| crystal | space group | case | expt. | functional | calculated E_g (direct) [eV] |
|---|---|---|---|---|---|
| wurtzite GaAs(10-10) surface | - | 10.6 Å film | bulk GaAs (zincblende, F-43m): band gap 1.43 eV | RPBE | 1.078 |
| In2AlAs3 | I-4m2 | (100) surface, 10.5 Å film | - | HSE06@PBE | 1.482 |
| alpha-quartz SiO2(0001) surface | P3121 | 9.2 Å film | bulk SiO2 (P42/mnm): optical gap 8.75 eV (single crystal, 290 K, optical absorption threshold) | HSEsol | 5.352 |
| Cd5S2Se2Te | I-4m2 | - | - | HSEsol | 1.239 |
| wurtzite AlP(11-20) surface | P63mc | 9.7 Å film | bulk AlP (zincblende, F-43m): smallest direct gap 3.62 eV (298 K) | PBEsol+D3 | 1.919 |
| ZnO | - | - | band gap 3.3 eV (hexagonal) | PBE+D3(BJ) | 0.778 |
| Mg2Ge | - | (111) film, about 11 Å thick | - | PBE0@PBE | 1.920 |
| rutile GeO2(100) surface | - | 4.5 Å film | bulk GeO2 (rutile, P42/mnm): band gap 4.6 eV | PBEsol+D3(BJ) | 2.565 |